Computed values

We ran GGA-PBEsol on Pb2AlTaO6 (space group Fm-3m) (at 1.5 GPa) and found that its lowest zone-center optical phonon frequency (negative if imaginary) is 21.71 cm⁻¹.

We ran GGA-PBEsol on YScIn$_2$N$_4$ (space group R$\bar{3}$m) (+1.6% [0001] uniaxial strain) and found that its V/N is 12.7 Å³/atom.

We ran GGA-PBEsol on InGeP (space group Cm) and found that its E$_{form}$ is 0.16 eV per atom.

When skippenite (Bi$_2$Se$_2$Te) (space group R$\bar{3}$m) (at p = 6 GPa) is calculated with r2SCAN+rVV10, the V/N is 27.6 Å³/atom. Experimentally, Bi2Se2Te (R-3m) at ambient pressure has a volume of 29.43 Å³/atom (diffraction).

We ran mBEEF on SrCa2As2 (space group P-3m1) (+1.2% biaxial strain in the (0001) plane) and found that its V/N is 31.6 Å³/atom.

We ran HSE on Cd2Hg2SSeTe2 (space group Amm2) and found that its electron band mass is 0.06 m0.

We ran GGA-PBEsol on orthorhombic dicadmium stannate ((100) in-plane biaxial strain of -1.2%) and found that its V/N is 12.5 Å³/atom. Measurements on unstrained Cd2SnO4 (Pbam) find a volume of 12.51 Å³/atom (diffraction).

When Ti2CuPd5 (space group I4/mmm) is calculated with PBEsol+DMFT, the largest long-lived d-shell local moment in the paramagnetic state is 0.511 μ_B, the largest instantaneous d-shell magnetic moment is 1.653 μ_B and the quasiparticle mass enhancement factor m*/m$_b$ is 1.393.

We ran PET-OMat-S (machine-learned potential) on NbV$_2$Si$_6$ (space group C222) and found that its compression modulus is 172 GPa.

We ran PET-MAD-S 1.6 (machine-learned potential) on Zr2Nb2AlGa (space group Cmcm) (remark: doubtful: the cell and its end members may not have kept one structure) and found that its energy relative to the composition-weighted average of ZrNbGa and ZrNbAl in their I4/mmm forms is -2.316 meV atom⁻¹.

When Mg$_2$Y$_2$Ag$_3$Au (space group I4mm) is calculated with PET-OMAD-S (machine-learned potential), the E$_{form}$ is -0.40 eV per atom.

When MnCo$_2$Al (space group Fm$\bar{3}$m) ((001) in-plane biaxial strain of +1.6%) is calculated with GGA-PBEsol, the lowest zone-center optical phonon frequency (negative if imaginary) is 234.7 cm⁻¹.